Calculated properties

compound; symmetry; system; expt.; functional; calculated direct gap E_g,dir [eV]
InGa3O6; Cm; +1% biaxial strain in the (010) plane; In0.5Ga1.5O3 (alloy, monoclinic beta-Ga2O3 type (dominant), C2/m): band gap 4.55 eV (film); HSE06@PBE; 3.383